Computed values

Task: estimate the r2SCAN+rVV10+SOC result for Ta2Pd (Fmmm).
Answer: density of states within about 0.4 eV of the Fermi level 0.759 states/eV per atom

Q: What does TASK give for Ag substituting for Zn (site 2 of 3) in Ca5Zn3 (Fmmm) (1 in 12)?
A: The density of states within about 0.4 eV of the Fermi level is 0.706 states/eV per atom.

Task: estimate the HSE06+D3(BJ) result for a Re substitutional on Mo (site 2 of 2) in WTiMo2S8 (Pmm2) (site fraction 1/4) (remark: doubtful: it includes the strain energy of another functional's geometry).
Answer: substitution energy 0.12 eV

Q: What does hybrid DFT (HSE06) give for ordered In0.4Al0.6Sb (I-4m2)?
A: The theoretical widest gap near the Fermi level is 1.371 eV and the theoretical gap between filled and empty levels is 1.371 eV.

Q: What does DFT (r2SCAN) give for the (110) face of Sr4YTe5 (I4/m) (d_slab = 7.2 Å)?
A: The theoretical band gap is 0.00 eV.

Task: estimate the PET-OMAD-S+D3(BJ) (machine-learned potential) result for a two-dimensional structure of WMoS2Te2 (P2/m) (1 monolayer).
Answer: cleavage energy 0.95 J/m2

Task: estimate the SevenNet-0 (machine-learned potential) result for Pt6Cu5As (Immm).
Answer: volume 14.1 Å³/atom

Task: estimate the PET-MAD-S 1.6 (machine-learned potential) result for neutral antisite Ti on the Al sublattice in γ-titanium aluminide (Al-rich case, periodic cell with 32 atoms).
Answer: defect formation energy 2.26 eV

Task: estimate the hybrid DFT (HSE06) result for a Pb substitutional on Ga in BaIrGa2 (P6_3/mmc) (site fraction 1/16).
Answer: density of states within about 0.4 eV of the Fermi level 0.479 states/eV per atom

Task: estimate the r2SCAN+SOC result for a P substitutional on S in Y5Se5S2 (C2/m) (site fraction 1/6) (remark: doubtful: it includes the strain energy of another functional's geometry).
Answer: substitution energy 1.58 eV

Task: estimate the DFT (r2SCAN) result for a Cd substitutional on Ti in orthorhombic BTO (x_Cd = 12.5%) (remark: doubtful: the moment doesn't fit the electron count, so bands are partly filled on this k-mesh).
Answer: theoretical widest gap near the Fermi level 2.345 eV and theoretical gap between filled and empty levels 0.000 eV
In the lab, undoped BaTiO3 (P4mm) shows a band gap of 3.2 eV.

Q: What does vdW-DF3-opt2 give for the (11-20) surface of V3Ru3Ga2 (R3m) (10.5 Å film)?
A: The density of states within about 0.2 eV of the Fermi level is 0.878 states/eV per atom.

Task: estimate the DFT-PBEsol result for a neutral Ir vacancy defect in Fe6IrGa (R-3m) (32-atom supercell, referenced to the pure elements).
Answer: defect formation energy 2.23 eV

Task: estimate the DFT (r2SCAN) result for a Zn substitutional on In in Hf6FeIn2 (P-62m) (site fraction 1/6) (remark: doubtful).
Answer: substitution energy 0.43 eV

Task: estimate the r2SCAN+rVV10 result for the (100) surface of In4AlSb5 (I-4m2) (9.1 Å film).
Answer: electron affinity 3.87 eV

Q: What does N12-SX give for the (010) face of CsHSe (P2_1/m) (d_slab = 11.1 Å)?
A: The theoretical smallest direct gap is 3.565 eV.